First-principles data

We ran HSE06 hybrid DFT on AgCu2Zn4 in I4/mmm (on the lattice of MgCu2Zn4) and found that its calculated band gap is 0.00 eV. When B1 titanium carbide (+1.5% uniaxial strain along [001], other dimensions held) is calculated with r2SCAN meta-GGA, the lowest q = 0 optical phonon frequency ν_opt (minus sign if imaginary) is 471.3 cm^-1, the phonon-induced electrical resistivity parallel to the basal plane at room temperature is 12.47 uOhm cm, the ρ_ph(300 K) along c is 13.42 uOhm cm, the λ_ep is 0.216 and the electron mean free path λ (300 K) is 21.09 nm. As measured, unstrained TiC (Fm-3m) has a resistivity of 68 μΩ cm (295 K, handbook value). As measured, unstrained TiC (NaCl type, Fm-3m) has a resistivity of 52 μΩ cm (298 K).